Simulation summary

trigonal AgAl4Cu2Ir [P3m1] (+0.8% uniaxial strain along [0001]) was studied in rev-vdW-DF2, where its density of states within about 0.2 eV of the Fermi energy equals 0.234 states/eV per atom.
Within PET-OMat-S (machine-learned potential), tetragonal Au6BiNi [P4/mmm] is found to have an average volume per atom of 18.6 Å³ per atom.
monoclinic SSe [C2] was studied in r2SCAN+D4 (remark: doubtful), where its average electron effective mass equals 0.71 m_0.
TaZnIn2 [P4/mmm] was studied in MACE-MPA-0 (machine-learned potential), where its formation energy equals 0.22 eV/atom.
monoclinic Ga7P6Sb [Cm] was studied in PBEsol (remark: doubtful), where its harmonic mean of the directional hole effective masses equals 0.292 m_0.
Within HSE06, BaPt3Cu2 [P6/mmm] (+1.2% uniaxial strain along [0001]) is found to have a density of states within about 0.2 eV of the Fermi energy of 0.214 states/eV per atom, a strain energy of 1.432 meV per atom and a uniaxial stress (+ tensile, − compressive) of 2.128 GPa.
monoclinic Cd5S2Te4Zn [Cm] was studied in PET-OMat-S (machine-learned potential) (remark: without LO-TO splitting), where its highest optical phonon frequency at Γ equals 267 cm⁻¹.
Within r2SCANh, wurtzite OZn (+2.4% biaxial strain in the (10-10) plane) is found to have a calculated direct band gap of 1.972 eV. In the lab, unstrained OZn (P63mc) shows a band gap of 3.44 eV.
triclinic CoIrO8Sb2 [P-1] (-0.75% biaxial strain in the (010) plane) was studied in r²SCAN, where its lattice parameter a equals 4.521 angstrom, its b equals 5.316 angstrom, its c equals 5.925 angstrom, its D_calc equals 7.793 g/cm³, its average nearest-neighbour interatomic distance equals 1.917 angstrom and its shortest center-to-vertex distance in the O coordination polyhedron equals 1.826 angstrom.
monoclinic Ba6SSe4 [C2/m] (+2% biaxial strain in the (100) plane) was studied in r²SCAN, where its average volume per atom equals 40.1 Å³ per atom.
Within r²SCAN, MgHg5Te6 [P3m1] (+0.5% uniaxial strain along [11-20]) is found to have a strain energy of 0.079 meV per atom and a uniaxial stress (+ tensile, − compressive) of 0.160 GPa.
Within r²SCAN, rhombohedral MgO3V [R-3] (spins ferromagnetic) is found to have an average volume per atom of 9.9 Å³ per atom. Measurements on MgO3V (Cmmm) find a volume of 13.88 Å³/atom (diffraction).
hexagonal CoHf3SSeTi3 [P-6] was studied in HSE06, where its formation energy equals -0.71 eV/atom.
Within HSE06, monoclinic LiLu2NbO6 [P2_1/c] (+0.8% biaxial strain in the (010) plane) is found to have a maximum first-shell bond length around lutetium of 2.783 angstrom and a (010) out-of-plane strain of -0.475 %.
Within PET-OMat-S (machine-learned potential), orthorhombic Al4Co5Ti3 [Pmm2] (+1.5% biaxial strain in the (010) plane) is found to have an average volume per atom of 13.3 Å³ per atom.
Within ωB97X, C4H7BrINSe2 [Cc] is found to have a calculated Eg of 7.97 eV.
Within mBJ, C10H14O4Pt [P-1] (remark: doubtful) is found to have an average electron effective mass of 5.30 m_0.
CaLaGaSn [Amm2] was studied in SG4, where its average volume per atom equals 28.4 Å³ per atom.
Within PBEsol, hexagonal OZr [P-62m] is found to have a bulk modulus B0 of 215 GPa.
tetragonal Al5Ni2Ti [I4/mmm] was studied in PET-OMat-S (machine-learned potential), where its Voigt–Reuss–Hill shear modulus equals 84.06 GPa, its E_VRH equals 205.7 GPa, its C11 equals 239.4 GPa, its C12 equals 57.14 GPa, its C13 equals 76.76 GPa and its C33 equals 216.1 GPa.
Ta2NbW5 [Fmmm] was studied in rev-vdW-DF2, where its density of states within about 0.4 eV of the Fermi energy equals 0.529 states/eV per atom.
trigonal Cl6CuNiRb2 [P-3m1] was studied in r²SCAN, where its largest on-site spin moment equals 1.577 μ_B.
tetragonal CuO6Ta2 [P4_2/mnm] (-4.5% uniaxial strain along [110]) was studied in PET-OMat-S (machine-learned potential), where its average volume per atom equals 11.5 Å³ per atom.
Within SOGGA, CoAu2CuSn2 [C2/m] is found to have a calculated Eg of 0.00 eV.